First-principles data

Ag2CdSnSe4 in Pm, neutral Cd-on-Sn antisite, 32-atom cell / HSE06 / theoretical largest energy gap near the Fermi level 0.244 eV / theoretical energy gap between occupied and unoccupied states 0.000 eV
CsAlCl₄ in Pnma, no. 62, neutral point defect V_Cl (site 1 of 3), 24-atom cell / HSE06 / theoretical largest energy gap near the Fermi level 3.217 eV / theoretical energy gap between occupied and unoccupied states 2.274 eV / cell spin magnetic moment 1 Bohr magnetons / highest spin magnetic moment among all atomic sites 0.218 Bohr magnetons
HgTe in P3221 / HSE12 / theoretical largest energy gap near the Fermi level 1.514 eV / theoretical energy gap between occupied and unoccupied states 1.514 eV [lab value: HgTe (F-43m): band gap = 0 eV (a semimetal, at an unstated temperature)]
Mg6ZnO7 in I4/mmm / HSE06 / theoretical largest energy gap near the Fermi level 4.754 eV / theoretical energy gap between occupied and unoccupied states 4.754 eV
naquite (FeSi), point defect Cd_Fe, 1 in 32 / HSEsol / theoretical largest energy gap near the Fermi level 1.185 eV / theoretical energy gap between occupied and unoccupied states 1.185 eV [lab value: undoped FeSi (cubic, P213): band gap = 0.06 eV (single crystal, electrical resistivity)]
Ge3Si2 in Imm2, Sn substituting for Si (site 2 of 4), 1 in 20 / PBE0-1/3 / theoretical largest energy gap near the Fermi level 1.891 eV / theoretical energy gap between occupied and unoccupied states 1.891 eV [lab value: Si0.4Ge0.6 (alloy, amorphous): optical gap = 1.53 eV (film, hydrogenated (about 10 at.% H), E04 gap (absorption 10^4 cm-1), photothermal deflection spectroscopy)]
ordered Zr₀.₅Ti₀.₅PtSi in P4̄m2, no. 115, neutral point defect Zr_Ti, 48-atom cell / HSE06 / theoretical largest energy gap near the Fermi level 1.795 eV / theoretical energy gap between occupied and unoccupied states 1.795 eV
Ga₃Al₃P₅As in P2, no. 3, point defect Zn_Al (next to 1 As and 3 P), 1 in 6 / PBEsol / theoretical largest energy gap near the Fermi level 1.161 eV / theoretical energy gap between occupied and unoccupied states 0.000 eV
ordered In₀.₈₇₅Ga₀.₁₂₅As₀.₁₂₅Sb₀.₈₇₅ in Cm, no. 8 / LC-ωPBE / theoretical largest energy gap near the Fermi level 3.874 eV / theoretical energy gap between occupied and unoccupied states 3.874 eV
chalcopyrite AgInSe2 in I-42d, Nb substituting for In, 1 in 8 / PBE0 (remark: doubtful) / theoretical largest energy gap near the Fermi level 1.067 eV [lab value: undoped AgInSe2 (I-42d): band gap = 1.23 eV (approximate)]
RbMgRhCl₆ in P312, no. 149, point defect Br_Cl, 1 in 18 / HSE06 / theoretical largest energy gap near the Fermi level 3.533 eV / theoretical energy gap between occupied and unoccupied states 3.533 eV
LaSe2 in C2/m, I substituting for Se (4-fold site), 1 in 20 / HSE06 / theoretical largest energy gap near the Fermi level 0.966 eV / theoretical energy gap between occupied and unoccupied states 0.000 eV [lab value: LaSe2 (P21/c): band gap = 1.06 eV (film, optical transmission)]
Th₂NAsO in P3m1, no. 156, neutral point defect V_Th (next to 1 N and 3 O), 30-atom cell / PBEsol / theoretical largest energy gap near the Fermi level 0.706 eV / theoretical energy gap between occupied and unoccupied states 0.706 eV
SnS₂ in I4₁/amd, no. 141, point defect Ca_Sn, 1 in 8 / WC / theoretical largest energy gap near the Fermi level 0.889 eV / theoretical energy gap between occupied and unoccupied states 0.000 eV [lab value: undoped SnS2 (P-3m1): band gap = 2.2 eV (298 K, direct)]
Sb₂STe₂, freestanding sheet / HSE06 / theoretical largest energy gap near the Fermi level 1.378 eV / theoretical energy gap between occupied and unoccupied states 1.378 eV
NaAlSe₂ in I4̄2d, no. 122, neutral point defect V_Se, 32-atom cell / HSE06 / theoretical largest energy gap near the Fermi level 3.254 eV / theoretical energy gap between occupied and unoccupied states 3.254 eV